DFT results

formula; space group; functional; volume per atom [Å3/atom]; observed
YMn3Ge2; P63/mmc; r2SCAN; 18; -
Y3HfSb4; P2/c; r2SCAN+rVV10; 28; -
Sc₂FeZnC; P4/mmm; r2SCAN; 15; -
Y4AuGa12; Im-3m; r2SCAN; 19; -
HfNbTe4; C2/m; r2SCAN+rVV10; 29; -
LaAlGeO₅; C2/c; r2SCAN; 12; -
FeAlGe; P42/mmc; r2SCAN; 15; -
ZrSe₂Cl₁₂; Fdd2; r2SCAN+rVV10; 26; volume 27.26 Å³/atom (diffraction)
LaPO₄; Pnma; r2SCAN; 15; LaPO4 (P21/c): volume 12.79 Å³/atom (diffraction)
Rb2Na2CmO4; C2/m; r2SCAN; 18; -
Y₂AlSnC; P4/mmm; r2SCAN; 20; -
La₂Cu₃; Cmcm; r2SCAN; 22; -
K₃MnIn₃Br₈; R3̄m; r2SCAN+U+rVV10; 36; -
BiCuF₅; C2/c; r2SCAN+U; 15; -
NiPt₅; P4/mmm; r2SCAN; 15; -
La₃SnSb; Cmmm; r2SCAN+rVV10; 33; -
InCr₃Se₃; P6₃/m; r2SCAN; 22; -
As₈Se₃; R3̄m; r2SCAN+rVV10; 23; -
freieslebenite AgPbSbS₃; -; r2SCAN; 24; volume 23.67 Å³/atom (diffraction)
Ca3Ni4Si4N3; I4/mmm; r2SCAN; 14; -
C12H8Ag2N8O6; C2/c; r2SCAN+rVV10; 10; -
Ba3ZnIn2; Cmmm; r2SCAN; 37; -
C₈H₁₀O₄; P2₁/c; r2SCAN+rVV10; 9; volume 9.38 Å³/atom (293 K, diffraction)
SrSb₂Te₄; Cmcm; r2SCAN+rVV10; 34; -
Rb3Ga(IO3)6; P-1; r2SCAN; 17; -
TlPbFe₂I₈; P1; r2SCAN+U+rVV10; 42; -
CsTlPb2Sb2; P-3m1; r2SCAN+rVV10; 36; -
ScAl₇; Fm3̄m; r2SCAN; 17; -
LiY₃Rh₂; P3̄m1; r2SCAN; 21; -
BaNb₄O₅F; P4/mmm; r2SCAN; 13; -
Y₄SnAsS₂; Imma; r2SCAN; 24; -
NiAl₂O₄; Cm; r2SCAN+U; 9; -